First-principles data

CoTa₂S₆ in Pm, No. 6 | r²SCAN+rVV10 | largest atomic moment 0.32 μB | magnetisation 0.00 T | lead of parallel spins over the best other order -32 meV per magnetic atom
Mn₂Cu in Immm, No. 71 | DFT (r2SCAN) | largest atomic moment 3.68 μB | magnetisation 0.00 T | size of the spin polarisation at Fermi level 0.00 %
Ba2MoSnAs4 in P21 | DFT (r2SCAN) (remark: the magnetic order is undecided) | largest atomic moment 1.23 μB | magnetisation 0.09 T | size of the spin polarisation at Fermi level 20 % | lead of parallel spins over the best other order 0.3 meV per magnetic atom
VPdCuP₂ in Pmn2₁, No. 31 | r²SCAN+rVV10 | largest atomic moment 1.11 μB | magnetisation 0.00 T | size of the spin polarisation at Fermi level 0.00 %
LaNbV₂Se₅ in P4/nbm, No. 125 | r²SCAN+rVV10 | largest atomic moment 1.01 μB | magnetisation 0.00 T | size of the spin polarisation at Fermi level 0.00 % | lead of parallel spins over the best other order -15 meV per magnetic atom
Sr3RuSb3 in P-6m2 | DFT (r2SCAN) | largest atomic moment 1.55 μB | magnetisation 0.00 T | size of the spin polarisation at Fermi level 0.00 % | lead of parallel spins over the best other order -45 meV per magnetic atom
PaIr3B2 in P6/mmm | DFT (r2SCAN) | largest atomic moment 0.77 μB | magnetisation 0.00 T | size of the spin polarisation at Fermi level 0.00 % | lead of parallel spins over the best other order -5 meV per magnetic atom
Rb₃Fe₂GaO₆ in P2₁, No. 4 | DFT (r2SCAN) | largest atomic moment 3.57 μB | magnetisation 0.00 T | lead of parallel spins over the best other order -417 meV per magnetic atom
Cu₃BO₆ in Pnma, No. 62 | DFT (r2SCAN) (remark: the magnetic order is undecided) | largest atomic moment 0.91 μB | magnetisation 0.26 T | lead of parallel spins over the best other order -30 meV per magnetic atom
Ti₂AuZnSb₃ in P4/mbm, No. 127 | r²SCAN+rVV10 | largest atomic moment 1.06 μB | magnetisation 0.00 T | size of the spin polarisation at Fermi level 0.00 % | lead of parallel spins over the best other order -46 meV per magnetic atom
Ba₂MgMn₂Zn₅Ge₂As₂ in I4/mmm, No. 139 | DFT (r2SCAN) | largest atomic moment 3.93 μB | magnetisation 0.00 T | size of the spin polarisation at Fermi level 0.00 % | lead of parallel spins over the best other order -413 meV per magnetic atom
Co₅AlSi₂ in P4/mmm, No. 123 | DFT (r2SCAN) | largest atomic moment 1.99 μB | magnetisation 0.81 T | size of the spin polarisation at Fermi level 26 % | lead of parallel spins over the best other order 32 meV per magnetic atom
V₇Mn₅C₄ in P4/mmm, No. 123 | DFT (r2SCAN) | largest atomic moment 2.63 μB
ZnCoFe2V2O10 in Pmn21 | r²SCAN+U | largest atomic moment 3.94 μB | magnetisation 0.00 T | lead of parallel spins over the best other order -50 meV per magnetic atom
monoclinic CuO | r²SCAN+U | largest atomic moment 0.64 μB | magnetisation 0.00 T | lead of parallel spins over the best other order -35 meV per magnetic atom; vs experiment: ordered moment = 0.64 μB (for Cu)
V3(BO3)2 in Pnnm | r²SCAN+U | largest atomic moment 2.25 μB | magnetisation 0.00 T | lead of parallel spins over the best other order -78 meV per magnetic atom